C6H4Ag2N2O5 (P21/c): calculated and measured properties

### Volume
| source | value | notes |
|---|---|---|
| r²SCAN+rVV10 | 10.11 Å³/atom | calculated |
| measured | 10.87 Å³/atom | 293 K, diffraction |